{"compound": "L12 Pd3Pt", "method": "RPA@PBEsol", "remark": "doubtful: it includes the strain energy of another functional's geometry", "formation energy [eV/atom]": 0.0}
{"compound": "Ti2MoAl", "space_group": "Ama2", "method": "PBEsol", "formation energy [eV/atom]": -0.3}
{"compound": "Cd2PbSiPAs3", "space_group": "P1", "method": "LDA", "remark": "doubtful: it includes the strain energy of another functional's geometry", "formation energy [eV/atom]": 0.0}
{"compound": "Bi2Sb2SeTe5", "space_group": "C2/m", "method": "r²SCAN+D4", "formation energy [eV/atom]": -0.2}
{"compound": "NaLaPbSeTe2", "space_group": "Cmcm", "method": "PET-OMAD-S (machine-learned potential)", "formation energy [eV/atom]": -0.9}
{"compound": "Cu2CdO3", "space_group": "Pmmn", "method": "BEEF-vdW", "formation energy [eV/atom]": -0.7}
{"compound": "Bi2RbTlS4", "space_group": "C2", "method": "PBEsol", "formation energy [eV/atom]": -0.5}
{"compound": "Al2ZnB6", "space_group": "P6/mmm", "method": "rSCAN", "formation energy [eV/atom]": 0.0}
{"compound": "IrCdRbI3BrCl2", "space_group": "P1", "method": "PBEsol", "formation energy [eV/atom]": -0.9}
{"compound": "InCd2PN4", "space_group": "Pmn21", "method": "r²SCAN+rVV10", "remark": "doubtful: it includes the strain energy of another functional's geometry", "formation energy [eV/atom]": -0.3}
{"compound": "Sr4Cl3FAt4", "space_group": "I-42m", "method": "r²SCAN+rVV10+SOC", "formation energy [eV/atom]": -2.4}
{"compound": "Pb3Si4Ge", "space_group": "Pm", "method": "PET-MAD-S 1.6 (machine-learned potential)", "formation energy [eV/atom]": 0.3}
{"compound": "Mg2Si3GeO10", "space_group": "P-1", "method": "vdW-DF-cx", "remark": "doubtful: it includes the strain energy of another functional's geometry", "formation energy [eV/atom]": -2.7}
{"compound": "Zr2IrNi3", "space_group": "R-3m", "method": "SevenNet-0 (machine-learned potential)", "formation energy [eV/atom]": -0.5}
{"compound": "MoNaCl6", "space_group": "R-3", "method": "SCAN", "remark": "doubtful: it includes the strain energy of another functional's geometry", "formation energy [eV/atom]": -1.3}
{"compound": "Ba4SeTe3", "space_group": "Pmmm", "method": "r²SCAN+SOC", "remark": "doubtful: it includes the strain energy of another functional's geometry", "formation energy [eV/atom]": -2.2}
{"compound": "titanite-type AlCaSiO4F", "measured": "formation enthalpy -3.541 eV/atom (298.15 K, thermodynamic retrieval using the calorimetric entropy)", "method": "SevenNet-0+D3(BJ) (machine-learned potential)", "formation energy [eV/atom]": -3.3}
{"compound": "Ni2Sc2GeSi", "space_group": "P-6m2", "method": "PBEsol", "formation energy [eV/atom]": -0.8}
{"compound": "K5Li3O4", "space_group": "P-43m", "method": "LDA", "remark": "doubtful: it includes the strain energy of another functional's geometry", "formation energy [eV/atom]": -1.3}
{"compound": "BiInSb2O6", "space_group": "Pc", "method": "PBEsol+D3(BJ)", "remark": "doubtful: it includes the strain energy of another functional's geometry", "formation energy [eV/atom]": -1.4}
{"compound": "W2Hf3", "space_group": "R-3m", "method": "PBEsol", "formation energy [eV/atom]": 0.0}
{"compound": "HfCu6Ga", "space_group": "P4/mmm", "method": "LAK", "remark": "doubtful: it includes the strain energy of another functional's geometry", "formation energy [eV/atom]": 0.0}
{"compound": "AlGaAg2Zr2", "space_group": "P-6m2", "method": "LDA", "remark": "doubtful: it includes the strain energy of another functional's geometry", "formation energy [eV/atom]": -0.3}
{"compound": "Au2AgY", "space_group": "I4/mmm", "method": "PBEsol", "formation energy [eV/atom]": -0.6}
{"compound": "Al5Ag", "space_group": "C2/m", "method": "MACE-MPA-0 (machine-learned potential)", "formation energy [eV/atom]": 0.0}
{"compound": "VCu3S3Te", "space_group": "R3m", "method": "r2SCAN", "formation energy [eV/atom]": -0.6}
{"compound": "MoTi2Hf", "space_group": "Immm", "method": "AM05", "remark": "doubtful: it includes the strain energy of another functional's geometry", "formation energy [eV/atom]": -0.1}
{"compound": "GaSe", "space_group": "Fm-3m", "measured": "GaSe (phase not stated): formation enthalpy -0.7514 eV/atom (single crystal, 298.15 K, combustion and synthesis calorimetry)", "method": "r²SCAN+D3(BJ)", "formation energy [eV/atom]": -0.4}
{"compound": "Ca4O3", "space_group": "P-43m", "method": "r2SCAN", "formation energy [eV/atom]": -2.5}
{"compound": "InBSb2", "space_group": "Pmm2", "method": "PBEsol", "formation energy [eV/atom]": 0.9}
{"compound": "ZrSc2N", "space_group": "Immm", "method": "r2SCAN", "formation energy [eV/atom]": -1.0}
{"compound": "Hf2TiNbGe2", "space_group": "P-4m2", "method": "LAK", "remark": "doubtful: it includes the strain energy of another functional's geometry", "formation energy [eV/atom]": -0.7}